Q: What does optB88-vdW give for monoclinic Hf2NbSnS8 (#10) (-1% uniaxial strain parallel to [001])?
A: The DOS within ~0.4 eV of EF is 0.280 states/eV per atom.

Q: What does GGA-PBEsol give for trigonal Ba3SrIr2O9 (#164)?
A: The DOS within ~0.4 eV of EF is 0.426 states/eV per atom, the degree of spin polarisation around EF is -12.00 % and the largest atomic spin magnetic moment is 0.784 μB.

Q: What does GGA-PBEsol give for a nanosheet of Sn2SeTe (biaxially strained in plane by +1.2%)?
A: The E(ε) − E(0) is 2.382 meV per atom and the average in-plane stress σ2D (+ tensile, − compressive) is 1.433 N/m.

Q: What does SOGGA give for monoclinic AgCuSnTe3 (#11)?
A: The mean atomic volume is 24.8 A^3/atom.

Task: estimate the HSE result for KNiO6I (P312) (-1.2% uniaxial strain along [0001]).
Answer: unit-cell parameter a 4.938 angstrom, unit-cell parameter c 6.046 angstrom, volumetric mass density 4.170 g/cm³, nearest-neighbor distance averaged over all atoms 1.959 angstrom, min. O–1NN distance 1.863 angstrom and longest O–neighbour distance in the first coordination sphere 1.870 angstrom

Q: What does r²SCAN give for rhombohedral Cs3TlF4 (#160)?
A: The mean atomic volume is 26.3 A^3/atom.

Q: What does optB88-vdW give for MnTiF6 (Fm-3m) (-0.5% biaxial strain in the (111) plane)?
A: The largest atomic spin magnetic moment is 4.526 μB.

Task: estimate the GGA-PBEsol result for rhombohedral In3IrO (#167).
Answer: E_form -0.30 eV atom⁻¹

Q: What does DFT-LDA give for LiO2Br (Cmcm) (remark: doubtful: it includes the strain energy of another functional's geometry)?
A: The E_form is -0.95 eV atom⁻¹.

Q: What does GGA-PBEsol give for orthorhombic Ga2AlPAs2 (#44)?
A: The E_form is -0.39 eV atom⁻¹.

Q: What does r²SCAN give for trigonal V2Re7 (#164) (biaxially strained by -1.6% in the (0001) plane)?
A: The lattice strain Δd/d0 of the (0001) planes is 1.427 %.

Task: estimate the MACE-MPA-0 (machine-learned potential) result for In5N4Sb (R3m).
Answer: bulk modulus K 52 GPa

Task: estimate the LDA (VWN) result for fcc Co.
Answer: DOS within ~0.2 eV of EF 1.168 states/eV per atom, ⟨vF⟩ 3.682 10⁵ m/s, degree of spin polarisation around EF -71.12 % and largest atomic spin magnetic moment 1.632 μB
In the lab, Co (cubic close-packed (fcc), nanocrystalline, Fm-3m) shows an ordered moment of 1.8 μB (film, 21.6 nm, for Co, 300 K, SQUID magnetometry).

Q: What does TPSS give for BePb3Te3S (R3m) (remark: doubtful: it includes the strain energy of another functional's geometry)?
A: The E_form is -0.27 eV atom⁻¹.

Q: What does Stillinger-Weber (force field) give for orthorhombic Zn4SSe3 (#26)?
A: The mean atomic volume is 22.1 A^3/atom.

Task: estimate the HSE06@PBE result for monoclinic In2TaNbO8 (#3) (biaxially strained by -2.4% in the (010) plane).
Answer: calculated band gap 5.40 eV